formula, space group, case, theory, remark, calculated band gap [eV], observed
layered hexagonal ScN, -, -, hybrid DFT (HSE06), -, 1.45, ScN (Fm-3m): band gap = 0.9 eV
ordered In₀.₅Ga₀.₅N, P3m1, -, PW91, doubtful: the gap is so narrow that the bands may be crossed or inverted, 0.12, "In0.5Ga0.5N (alloy, wurtzite, P63mc): band gap = 1.75 eV (film, 295 K, optical absorption)"
TaV₃Si₃Ge, Pmm2, fixed TaTi₃Si₃Ge cell, DFT-PBE, -, 0.00, -
Co₂PdSi₆, Immm, -, PW91, -, 0.00, -
Cu₂CdSnO₄, C2/m, -0.75% (001) biaxial strain, DFT-PBEsol, -, 0.15, -
KLaSn₂O₆, P4/mmm, under uniaxial strain of -1.5% in the [001] direction, HSE06@PBE, -, 3.31, -
Mo₆PbSe₄S₄, P1̄, +1% (001) biaxial strain, DFT-PBEsol, -, 0.00, -
MgTe₃, P4̄2₁m, -, DFT (r2SCAN), -, 0.82, -
MnFeSeTe, Pmm2, -, DFT (LDA), -, 0.00, -
cubic WO₃, -, under uniaxial strain of -2.4% in the [111] direction, GW (G0W0@PBEsol), -, 1.14, unstrained WO3 (P21/c): band gap = 2.7 eV (indirect)
Fe₂CoNi, P4/mmm, +1% (001) biaxial strain, DFT (LDA), -, 0.00, -
HfSnSi₂O₈, P3, -, HSE06@PBE, -, 5.16, -
calcite-type ScBO₃, R3̄c, -, HSEsol, -, 6.33, -
ordered Hf₀.₇₅Zr₀.₂₅O₂, I4̄2m, -, RPBE, -, 4.48, -
AlB3As4, Imm2, -, DFT (LDA), -, 0.38, -
normal spinel Zn₂SnO₄, Fd3̄m, -, DFT (LDA), -, 0.35, -